Calculated properties

Task: estimate the DFT-PBEsol result for MnTe in P63/mmc (remark: not the ground state; doubtful).
Answer: calculated density 7.303 g cm⁻³ and c lattice constant 5.635 Å
In experiments on MnTe (P63/mmc), a = 4.116, c = 6.661 Å (polycrystal, 4 K, neutron powder diffraction). In experiments on MnTe (hexagonal, P63/mmc), the density is 6 g/cm³ (298 K).

Task: estimate the r2SCAN+D3(BJ) result for hexagonal titanium diselenide (TiSe2) in P63mc ((0001) plane strained biaxially by +0.8%).
Answer: lattice parameter a 3.564 Å, c lattice constant 12.24 Å, calculated density 5.076 g cm⁻³, mean distance to the closest neighbouring atom 2.552 Å, minimum first-shell distance around Ti 2.551 Å and d_max from Ti to its first coordination shell 2.556 Å
When unstrained TiSe2 (hexagonal, P-3m1) is measured, the density is 5.26 g/cm³.

Q: What does DFT-PBEsol give for Mo3WTi2C6 in P-3m1?
A: The heat of formation is -0.31 eV atom⁻¹.

Task: estimate the DFT-PBEsol result for trigonal InCu2AuCo2 in P3m1 (at 4 gigapascals).
Answer: net spin moment 0.34 μ_B/atom

Q: What does DFT (LDA) give for 3R-copper indium oxide (remark: without LO-TO splitting)?
A: The highest phonon wavenumber at q = 0 (without LO–TO splitting) is 675 cm-1.
Experiment gives it a highest zone-centre phonon of 678 cm⁻¹ (3-layer polytype, powder, Raman).

Q: What does HISS+SOC give for tetragonal Pt3OsY2Si4 in P-4m2 ((001) plane strained biaxially by -2.4%)?
A: The calculated band gap is 0.00 eV.

Task: estimate the SevenNet-0 (machine-learned potential) result for trigonal TaNiCo8Nb2 in P3m1.
Answer: heat of formation -0.15 eV atom⁻¹

Task: estimate the DFT-r2SCAN result for orthorhombic V2CdO4 in Cmcm (remark: not the ground state; doubtful: it relaxed to a cell whose proportions differ from the given one's by over 8%).
Answer: D(E) averaged from about 0.4 eV below to about 0.4 eV above E_F 0.526 states/eV per atom, DOS spin polarization near E_F 99.97 %, arithmetic mean of the Voigt and Reuss shear moduli 44.96 GPa, E_Hill 125.6 GPa, maximum site-projected spin moment 1.634 μB and ν_VRH 0.397
Experiment gives V2CdO4 (I41/amd) an ordered moment of 1.19 μB (powder, for V).